Calculated properties

AlO(OH) in Pca2₁, orthorhombic by r2SCAN -> cell volume per atom 7 Å^3/atom; vs measured: AlO(OH) (Pnma): volume = 7.38 Å³/atom (diffraction)
MgMnB4 in Pbam by r2SCAN -> shear modulus 169 GPa, Young's modulus 392 GPa
(001)-oriented MgZnScAlS₅ surface in Pm, monoclinic by r2SCAN+rVV10 -> surface energy σ 0.1 J m-2
Mn₄C₃N in P-43m, cubic by r2SCAN -> cell volume per atom 11 Å^3/atom
FeVO₄ in I4₁md, tetragonal by r2SCAN+U -> enthalpy of formation -2.0 eV per atom; vs measured: FeVO4 (P-1): formation enthalpy = -277.72 kcal/mol, or -2.0072 eV/atom (298 K)
Pd₅C₃Bi in C2, monoclinic by r2SCAN -> decomposition energy ΔEd (compound minus competing phases) 28 meV/atom, total DOS at the Fermi energy 0.39 per eV per atom
BiScTe₃ in R3m, rhombohedral by r2SCAN+rVV10 -> D_calc 6.46 g/cm3, decomposition energy ΔEd (compound minus competing phases) 26 meV/atom, E_coh 3.68 eV per atom
TaCrC in R-3m, rhombohedral by r2SCAN -> theoretical band gap 0.0 eV
Sr₅Bi₆NiO₁₂Cl₆ in Amm2, orthorhombic by r2SCAN+rVV10 -> D_calc 6.23 g/cm3, decomposition energy ΔEd (compound minus competing phases) 29 meV/atom, E_coh 4.52 eV per atom
LiCu2NbS4 in I-4 by r2SCAN -> theoretical band gap 2.2 eV
MoNi₂Si₂ in Cmc2₁, orthorhombic by r2SCAN -> D_calc 6.99 g/cm3, decomposition energy ΔEd (compound minus competing phases) 174 meV/atom, E_coh 5.19 eV per atom, total DOS at the Fermi energy 0.29 per eV per atom
ZrMo₂O₈ in C2/m, monoclinic by r2SCAN+rVV10 -> cell volume per atom 14 Å^3/atom; vs measured: ZrMo2O8 (C2/c): volume = 13.00 Å³/atom (diffraction)
(102)-oriented Sr₂ScCrAsO₃ surface in P4/nmm, tetragonal by r2SCAN -> vacuum work function 2.8 eV
BeMoSiO₆ in P1, triclinic by HSE06 -> theoretical band gap 4.3 eV
Mo₂FeCoIrPt₃ in P4mm, tetragonal by r2SCAN -> shear modulus 126 GPa, Young's modulus 323 GPa
(121)-oriented LiTaNb₂N₄ surface in Pnn2, orthorhombic by r2SCAN -> surface energy σ 2.4 J m-2
Ru₄C in R-3m, rhombohedral by r2SCAN -> cell volume per atom 12 Å^3/atom
DyCo₄B in P6/mmm, hexagonal by r2SCAN -> D_calc 9.26 g/cm3, decomposition energy ΔEd (compound minus competing phases) 54 meV/atom, total DOS at the Fermi energy 0.99 per eV per atom
(114)-oriented WMn₄SiB₂ surface in I4/mcm, tetragonal by r2SCAN -> surface energy σ 2.2 J m-2
AuInTe₂ in P4₂/mbc, tetragonal by r2SCAN+rVV10 -> enthalpy of formation -0.2 eV per atom
Li2SrCr2Se5 in P1 by r2SCAN (remark: the magnetic order is undecided) -> max. atomic moment 2.95 Bohr magnetons, saturation magnetisation μ_0M_s 0.33 T, FM stabilisation energy against the most favourable competing order 0.0 meV per magnetic atom
(20-1)-oriented Ca₂Mn₂C₃ surface in C2/m, monoclinic by r2SCAN -> surface energy σ 0.9 J m-2
Ag4RuO5 in R-3m by r2SCAN -> max. atomic moment 0.89 Bohr magnetons, saturation magnetisation μ_0M_s 0.00 T, spin polarization ratio at the Fermi energy (absolute value) 0.00 %, FM stabilisation energy against the most favourable competing order -5 meV per magnetic atom
CdAlGeAs₃ in C2, monoclinic by r2SCAN+rVV10 -> magnetization M 0.0 μB/atom
CdBeSe2 in Pna21, light: 405, lifetime: 1, gap: HSE06, bands: semilocal by a photovoltaic cell's simulation (drift-diffusion, with HSE06's gap and AMSET on r2SCAN's bands) -> ηPV (405 nm laser illumination) 63.7 %, open-circuit voltage (VOC) at a laser wavelength of 405 nm 2.29 V, short-circuit current per unit incident power under 405 nm laser illumination 312 mA/W, J–V curve fill factor at a laser wavelength of 405 nm 89 %
BiCr2O5 in P212121 by r2SCAN -> D_calc 6.92 g/cm3, decomposition energy ΔEd (compound minus competing phases) 71 meV/atom, E_coh 4.88 eV per atom
Ag₂HgIn in Pmmn, orthorhombic by r2SCAN+rVV10 -> magnetization M 0.0 μB/atom
RbTlS₃ in P2₁, monoclinic by r2SCAN+rVV10 -> shear modulus 8 GPa, Young's modulus 20 GPa
Ca₄HfAs₄ in Cmc2₁, orthorhombic by r2SCAN -> cell volume per atom 27 Å^3/atom
GaV₂O₄ in P2/c, monoclinic by r2SCAN+U -> E(lowest non-altermagnetic order) − E(lowest altermagnetic order) -15.1 meV per magnetic atom
C15 NbCo₂ in Fd-3m, cubic by r2SCAN -> max. atomic moment 1.60 Bohr magnetons, saturation magnetisation μ_0M_s 1.00 T, spin polarization ratio at the Fermi energy (absolute value) 4 %, FM stabilisation energy against the most favourable competing order 67 meV per magnetic atom
CaMn2N2 in P-3m1 by r2SCAN -> max. atomic moment 3.45 Bohr magnetons, saturation magnetisation μ_0M_s 0.00 T, FM stabilisation energy against the most favourable competing order -462 meV per magnetic atom